First-principles data

## Sc13Os3Br16 [Pnnm]
r2SCAN+rVV10 results
volume: 27.7 Å³/atom

## monoclinic Ba2CaCuSb2F14 [C2/c, No. 15]
r2SCAN+U results
volume: 15.5 Å³/atom

## triclinic cesium niobium indium arsenide Cs7NbIn3As5 [P-1, No. 2]
r2SCAN+rVV10 results
volume: 38.7 Å³/atom
observed: volume = 38.95 Å³/atom (diffraction)

## trigonal strontium lead mercury chloride SrPbHgCl6 [P-31c, No. 163]
r2SCAN+rVV10 results
volume: 29.6 Å³/atom

## hexagonal Sc-Ru-Zn compound Sc2RuZn3 [P6_3/mmc, No. 194]
DFT-r2SCAN results
volume: 16.2 Å³/atom

## tetragonal Mn-Rh-Ir compound MnRh2Ir [I4/mmm, No. 139]
DFT-r2SCAN results
volume: 13.8 Å³/atom

## CuFe2I6Br2 [P-1]
r2SCAN+U+rVV10 results
volume: 37.6 Å³/atom

## K2TeBr2Cl4 [I4/m]
r2SCAN+rVV10 results
volume: 29.6 Å³/atom